Calculated properties

| Crystal | Symmetry | Method | Remark | Result | lab value |
|---|---|---|---|---|---|
| NiPdGe₂ | P2₁/m | DFT-r2SCAN | - | interband ε2 at 0.5 eV 48; interband ε2 at 0.75 eV 28; interband ε2 at 1 eV 24; interband ε2 at 1.25 eV 24; interband ε2 at 1.5 eV 24; interband ε2 at 2 eV 22 | - |
| Sr₃TaAs₃O | Pnma | r2SCAN+rVV10 | - | electron effective mass along the a axis 0.66 mₑ; effective mass of electrons along the crystallographic b axis 0.72 mₑ; c-axis electron effective mass 1.1 mₑ | - |
| Co₂IrAl₃ | P4/mmm | DFT-r2SCAN | - | rigidity modulus 135 GPa; Young's modulus (Y) 331 GPa; Poisson's ratio 0.23; density 8.94 g/cm³; bulk modulus B 205 GPa; universal anisotropy index (5G_V/GR + KV/KR − 6) 0.10 | - |
| Ta2O5 | C2/m | GW (G0W0 from r2SCAN) | - | calculated minimum direct energy gap 4.90 eV; Z factor at the valence band edge 0.75; renormalisation factor Z at the conduction-band minimum 0.81; calculated E_gap with SO coupling 4.18 eV; calculated direct band gap with SOC 4.85 eV | Ta2O5 (Amm2): band gap 4.0 eV (powder, diffuse reflectance); Ta2O5 (phase not stated): band gap 3.9 eV |
| Li₃AlF₆ | C2/c | DFT-HSE06 | - | calculated band gap 10.45 eV | - |
| Cs3RuCl6 | C2/m | r2SCAN+rVV10 | - | number of electrons in occupied 5p states per Cs atom 6.0; cesium 5p band centre (filled states only, valence band top at zero) -7.97 eV; number of electrons in occupied 4d states per Ru atom 6.5; ruthenium 4d band centre (filled states only, valence band top at zero) -2.29 eV; number of electrons in occupied 3p states per Cl atom 5.6; chlorine 3p band centre (filled states only, valence band top at zero) -3.05 eV | - |
| LiPrW₂O₈ | P1̄ | DFT-r2SCAN | - | elastic constant C45 11.0 GPa; elastic constant C46 -2.1 GPa; elastic constant C56 3.7 GPa | - |
| CaGa₂Br₆ | R3 | r2SCAN+rVV10 | - | splitting of the top two valence bands 1.00 eV | - |
| MgHfIrPd | F-43m | DFT-r2SCAN | - | unscreened free-carrier plasma energy ħω_p 5.86 eV; lowest-energy plasmon 13.61 eV; plasmonic figure of merit −ε′/ε″ at 633 nm 0.75; αs (opaque sample) 37 %; fraction of daylight transmitted by a 10-nm-thick film 48 %; ⟨ε2^inter⟩ (800–2500 nm) 35 | - |
| HfTaCAs | P6₃mc | DFT-r2SCAN | - | Hf 5d contribution to N(EF) in states per eV per Hf atom 0.20; Ta 5d contribution to N(EF) in states per eV per Ta atom 0.32; C 2p contribution to N(EF) in states per eV per C atom 0.032; As 4s contribution to N(EF) in states per eV per As atom 0.008; As 4p contribution to N(EF) in states per eV per As atom 0.044 | - |
| C₁₁H₁₂N₂S | P1̄ | r2SCAN+rVV10 | - | enthalpy of formation -0.05 eV/atom | - |
| Ga₄Bi₃As | R3m | r2SCAN+rVV10 | - | colour parameter L* 70; a* 1; b* 2; metric chroma C*ab 2 | - |
| BaGa2Al4 | Cmmm | DFT-r2SCAN | - | real part of the dielectric constant at a wavelength of 633 nm -7.9; imaginary part of the relative permittivity at 633 nm 33 | - |
| La₄Rh₃Ga₁₆ | P4/mmm | DFT-r2SCAN | - | volume-normalised absorption cross-section of a small spherical particle in water over 400–700 nm 13 μm²/μm³; volume-normalised absorption cross-section of a small spherical particle in water over 700–1350 nm 3.1 μm²/μm³ | - |
| Sr2Zn4Ga | P21/m | DFT-r2SCAN | - | calculated band gap 0.00 eV | - |
| Cs₂RhNp₂Se₆ | P1̄ | r2SCAN+rVV10 | - | Np 5f-band center vs. EF (occupied states) -0.98 eV; number of electrons in occupied 4p states per Se atom 4.6; Se 4p-band center vs. EF (occupied states) -2.84 eV | - |
| La2Zn2Al | Cmmm | DFT-r2SCAN | - | interband ε2 at 3 eV 9.1; interband ε2 at 5 eV 7.2 | - |
| C₅H₂AgN₅ | Pna2₁ | DFT-HSE06 | - | calculated minimum direct energy gap 3.16 eV; calculated E_gap with SO coupling 3.16 eV | - |
| Ti₃Mn₃GeSi₂ | P6̄2m | DFT-r2SCAN | - | volume-normalised absorption cross-section of a small spherical particle in water over 400–700 nm 14 μm²/μm³; volume-normalised absorption cross-section of a small spherical particle in water over 700–1350 nm 4.4 μm²/μm³ | - |
| IrZnIn | Imma | DFT-r2SCAN | metallic, and in good metals electrons carry most of the heat | bulk-to-shear modulus ratio 2.19; longitudinal wave speed cL 4.48 km s⁻¹; shear sound velocity 2.39 km s⁻¹; Debye-averaged speed of sound 2.67 km s⁻¹; TD 296 K; theoretical minimum κL 0.72 W/(m·K) | - |
| CaLaMg₄Pt₂ | Amm2 | DFT-r2SCAN | - | interband ε2 at 3 eV 9.0; interband ε2 at 5 eV 4.1 | - |
| YbICl₂ | C2/m | DFT-HSE06 | - | calculated band gap 1.01 eV | - |
| CaC12 | P6/mmm | r2SCAN+rVV10 | - | closest C–C contact distance 1.43 Å; distance between the nearest calcium and carbon atoms 2.68 Å | - |
| Y₂RuGa₈ | P4/mmm | DFT-r2SCAN | - | spectral extent of optical hyperbolicity 0.00 eV; ⟨ε2^inter⟩ (800–2500 nm) 42 | - |
| La12Ni6Sb | Im-3 | DFT-r2SCAN | - | magnitude of CQ(Ni) 27.8 MHz; highest nuclear quadrupole resonance frequency of nickel 14.4 MHz; EFG Vzz (Sb) 0.00 ×10²¹ V/m² | - |
| Na3PaPu3Te8 | R-3m | r2SCAN+rVV10 | - | calculated minimum direct energy gap 0.27 eV; calculated E_gap with SO coupling 0.20 eV | - |
| BaIn₇ | P4/mmm | DFT-r2SCAN | - | R(450 nm) 69 %; R(550 nm) 67 %; R(633 nm) 63 %; R(650 nm) 63 % | - |
| Ba₃Sr₃NbO₈ | R3̄m | DFT-r2SCAN | - | calculated band gap 0.00 eV | - |
| BaMo₃O₁₀ | P2₁/c | r2SCAN shifted to the HSE06 gap | - | RI (long-wavelength limit) 2.20; electronic contribution to the dielectric constant 4.84; 589 nm refractive index 2.28; long-wavelength birefringence 0.075; birefringence value (Δn) at λ = 589 nm 0.085; Abbe number (νd) 20 | - |
| YbCrF₅ | C2/c | r2SCAN+U | - | enthalpy of formation -3.55 eV/atom | - |
| SrB2Se4 | Cc | r2SCAN + spin-orbit coupling | - | valence-band spin splitting Δv 8 meV; valence-band spin-splitting constant 0.15 eV Å; conduction-band spin splitting Δc 10 meV | - |
| Ni9In2Sn | P4/mmm | DFT-r2SCAN | - | total magnetic moment per atom 0.18 μB/atom | - |